Simulation summary

ordered Mg0.5Cd0.25Zn0.25O in No. 121, (001) biaxial strain, ε = +0.8% by PBEsol => lowest Γ-point phonon frequency excluding acoustic modes (imaginary reported as negative) 122.9 1/cm, average ε_∞ 4.208, static refractive index n(0) averaged over directions 2.051
MoZn2 in No. 166 by r2SCAN => theoretical E_gap 0.00 eV
ordered Cs2CdSn0.5Si0.5 in No. 38 by LDA (remark: doubtful: the gap is so narrow that the bands may be inverted) => electron band mass 0.35 m₀
AgTi4 in No. 139, sheared by +4.5% between the [100] and [001] axes by PET-OMat-S (machine-learned potential) => strain energy 6.887 meV/atom, shearing stress 2.865 GPa
InAuNiSn in P3m1 by HSE06 => bulk modulus K 101 GPa
Nb2SnS6 in No. 164 by r2SCAN+rVV10 (remark: without LO-TO splitting) => highest-frequency Γ mode without LO–TO splitting 391 1/cm
LaRh2Si2N in No. 139 by HSE06 => lowest Γ-point phonon frequency excluding acoustic modes (imaginary reported as negative) 107.2 1/cm
Li3Tl in No. 225, under 4.5 GPa by HSE06 => average volume per atom 16.0 Å^3/atom; vs measured: Li3Tl (Fm-3m) at ambient pressure: volume 18.55 Å³/atom (diffraction)
La2Co2Al in Immm by PBEsol => density of electronic states g(E) within roughly 0.2 eV on either side of the Fermi level 0.873 states/eV per atom, arithmetic mean of the Voigt and Reuss shear moduli 11.71 GPa, VRH-averaged elastic modulus E 33.47 GPa, Poisson's ratio from the Hill-averaged bulk and shear moduli 0.429, v_L (polycrystal) 3.622 km/s, transverse acoustic velocity v_T in polycrystalline form 1.279 km/s
Ti2NbC2Si in No. 186 by r2SCAN => average volume per atom 12.3 Å^3/atom
Pd2NiSn in No. 123 by PBEsol => lowest Γ-point phonon frequency excluding acoustic modes (imaginary reported as negative) 114.8 1/cm
ordered Mg0.5Hg0.5S in No. 166 by r2SCAN => lowest Γ-point phonon frequency excluding acoustic modes (imaginary reported as negative) 83.79 1/cm, average ε_∞ 5.362, static refractive index n(0) averaged over directions 2.316, linear birefringence (e-ray index minus o-ray index) 0.820
Mn2GaC MAX phase in P63/mmc by rSCAN => net magnetization 1.20 μ_B/atom
Re3Ga in No. 225 by r2SCAN (remark: without LO-TO splitting) => highest-frequency Γ mode without LO–TO splitting 203 1/cm
IrCuAl2 in No. 187 by r2SCAN (remark: without LO-TO splitting) => highest-frequency Γ mode without LO–TO splitting 352 1/cm
Na2LiN9 in No. 12 by HSE06 => theoretical minimum vertical band gap 5.325 eV